Calculated properties

When monoclinic ordered Ga1.5Al0.5O3 [Cm] (-0.5% biaxial strain parallel to (010)) is calculated with HSE06@PBE, the computed E_gap is 4.55 eV. Measurements on Ga1.5Al0.5O3 (alloy, monoclinic beta, C2/m) find a band gap of 5.15 eV (film, XPS energy loss onset).

When B1 iron(II) oxide is calculated with LDA, the total magnetic moment per atom is 1.96 μB/atom.

We ran PET-OMat-S+D3(BJ) (machine-learned potential) on Ta3SbO10 [Pm] (+1.5% uniaxial strain along [010]) and found that its volume per atom is 14.2 Å³/atom.

We ran MACE-MPA-0 (machine-learned potential) on orthorhombic BaSrZr2O6 [Amm2] (biaxially strained by +3% in the (100) plane, cell otherwise fixed) and found that its strain energy per atom is 25.22 meV/atom and its mean biaxial stress (tension positive) is 7.807 GPa.

When orthorhombic SrYIr4C4 [F222] is calculated with PBEsol, the volume per atom is 14.1 Å³/atom.

When monoclinic Mg3SiGe2N6 [C2/m] is calculated with LDA, the volume per atom is 8.9 Å³/atom.

When monoclinic ordered Si0.5Ge0.125Sn0.375 [P2] is calculated with PBE, the mean density of states in a window of roughly ±0.2 eV centred on EF is 0.030 states/eV per atom.

We ran optB88-vdW on triclinic In4P3Cl3 [P-1] and found that its volume per atom is 25.8 Å³/atom.

We ran HSEsol on an isolated sheet of ordered Sn0.5Ge0.5Se (remark: doubtful) and found that its conduction band minimum below the vacuum level is 3.69 eV.

When Ni4FeRu3 [R-3m] (at 7.5 GPa) is calculated with PBE, the volume per atom is 11.9 Å³/atom.

We ran LDA on La2Mn3AuSi4 [P-4m2] (+0.5% biaxial strain in the (001) plane) and found that its spin polarization around the Fermi energy is -18.98 %, its largest single-site spin moment (m_max) is 2.507 Bohr magnetons, its strain energy per atom is 0.345 meV/atom and its mean biaxial stress (tension positive) is 0.650 GPa.

We ran PET-OMAD-S (machine-learned potential) on NaLiS2 [P63/mmc] and found that its volume per atom is 19.0 Å³/atom.